Calculated properties

compound; symmetry; system; experiment; method; remark; result
Hf3Zn2In; P4/mmm, no. 123; -; -; optB88-vdW; -; formation energy -0.16 eV/atom
ScNi5; F-43m, no. 216; -0.8% biaxial strain in the (111) plane; -; PET-OMAD-S (machine-learned potential); -; lowest ω_opt(Γ) (< 0 if imaginary) 100.2 cm-1
Sr2SiF8; C2/m, no. 12; -; -; r²SCAN; -; computed smallest valence-to-conduction band gap at the same k-point 7.595 eV
B19 MoRh; -; -; -; HSE; -; lowest ω_opt(Γ) (< 0 if imaginary) -83.49 cm-1
ordered In0.25Al0.75Sb; Pmm2, no. 25; -; -; r²SCAN; -; "lowest ω_opt(Γ) (< 0 if imaginary) 48.60 cm-1; one-third of the trace of the high-frequency dielectric tensor 11.11; direction-averaged n(0) 3.333"
CrMn2Ga; Fm-3m, no. 225; +2.4% biaxial strain in the (001) plane; -; r2SCAN+SOC; doubtful: the run may have ended in a false, metastable or unconverged electronic or spin state; net magnetization 2.88 μB per atom
ordered Ga0.75Al0.25P0.5Sb0.5; Cmm2, no. 35; +4.5% uniaxial strain along [001]; -; BLYP; -; "energy relative to the unstrained structure 11.38 meV atom⁻¹; uniaxial tensile stress (negative in compression) 3.041 GPa"
ordered Zn0.5Cd0.5Se; P4/mmm, no. 123; -; -; HSEsol; -; lowest ω_opt(Γ) (< 0 if imaginary) -71.08 cm-1
PtAl; P4/nmm, no. 129; -; PtAl (P213): formation enthalpy = -199.9 kJ/mol (quoted from the de Boer and Pretorius compilations); LDA; -; formation energy -0.98 eV/atom
La2FeZnO6; R-3; -; -; AM05; -; "DOS within ~0.2 eV of E_F 0.595 states/eV per atom; spin polarization near the Fermi level -99.91 %; maximum atom-resolved spin moment 1.707 μ_B"
AgCoB; P4/nmm, no. 129; -; -; SCAN; -; DOS within ~0.2 eV of E_F 0.361 states/eV per atom
Sr3CaO4; Pm-3m; -1% uniaxial strain along [001]; -; HSE; -; "computed smallest valence-to-conduction band gap at the same k-point 4.778 eV; energy relative to the unstrained structure 0.963 meV atom⁻¹; uniaxial tensile stress (negative in compression) -1.721 GPa"
RbLi2CuSe2; I4mm, no. 107; -; -; GGA-PBEsol; without LO-TO splitting; highest-frequency Γ mode without LO–TO splitting 342 cm-1
KTlIn2F4; Pm; -; -; GGA-PBEsol; doubtful: the cell and its end members may not have kept one structure; KTl3F4–KIn3F4 mixing energy (Pm endmembers as reference) -13.08 meV atom⁻¹
Mg2ZrS3O; Cm, no. 8; -; -; LDA; -; effective mass of electrons 1.91 m₀
wurtzite GaP; P6_3mc, no. 186; -0.8% uniaxial strain along [11-20]; unstrained GaP (F-43m): volume = 20.24 Å³/atom (diffraction); LDA; -; cell volume per atom 20.0 Å3/atom